DFT results

Formula; Symmetry; System; measured; Functional; Remark; Result
HfMoAs₄ (010); Cm, monoclinic; 5.0 Å film; -; DFT (PBEsol); -; "average nearest-neighbor distance 2.532 Å; slab thickness between the outermost nuclei 3.648 Å; minimum atomic pair distance r_min 2.453 Å"
TiFe3Co2; Cmmm; (100) surface, 4.0 Å film; -; AM05; doubtful; magnetization M 1.7 μ_B/atom
ScVSi₄ (110); F222, orthorhombic; 6.3 Å film; -; DFT (PBE); -; "average nearest-neighbor distance 2.465 Å; slab thickness between the outermost nuclei 5.367 Å; minimum atomic pair distance r_min 2.392 Å"
YLu₃O₆; Cm, monoclinic; -; -; DFT (PBEsol); -; formation enthalpy -3.6 eV atom⁻¹
Fe₂CoNi; P4/mmm, tetragonal; -; -; DFT (PBEsol); without LO-TO splitting; ω_max(Γ) 258 cm-1
LaTaO₄ (100); I4̄m2, tetragonal; 4.0 Å film; -; DFT (PBEsol); -; E_surf 0.5 J m-2
ordered In₀.₅Ga₀.₅S₀.₅Se₀.₅; -; neutral vacant S site in a sheet, 36-atom cell; -; HSEsol; doubtful; IP 5.9 eV
matlockite PbFCl (100); -; 6.1 Å film; bulk PbFCl (P4/nmm): optical gap 4.59 eV (single crystal, transmission edge); HSE06 hybrid DFT; -; calculated minimum direct energy gap 4.550 eV
Ni₃Sn (100); Pmmn, orthorhombic; 6.3 Å film; -; DFT-LDA; doubtful: it includes the strain energy of another functional's geometry; E_surf 1.9 J m-2
NbSi2; -; (0001) film, about 9 Å thick, with Cr for the outermost Nb; -; DFT (PBEsol); -; "DOS near E_F (about ±0.2 eV) 0.672 states/eV per atom; spin polarisation of the electronic states near the Fermi level -27.20 %; largest on-site spin moment 2.147 μB"
TlAs (110); F4̄3m, cubic; 11.2 Å film; -; DFT (PBEsol); -; electron affinity 4.5 eV
ferroelectric LiTaO₃ (112̄0); R3c, rhombohedral; 10.4 Å film; bulk LiTaO3 (R3c): smallest direct gap 4.9 eV (298 K); WC; -; calculated minimum direct energy gap 3.399 eV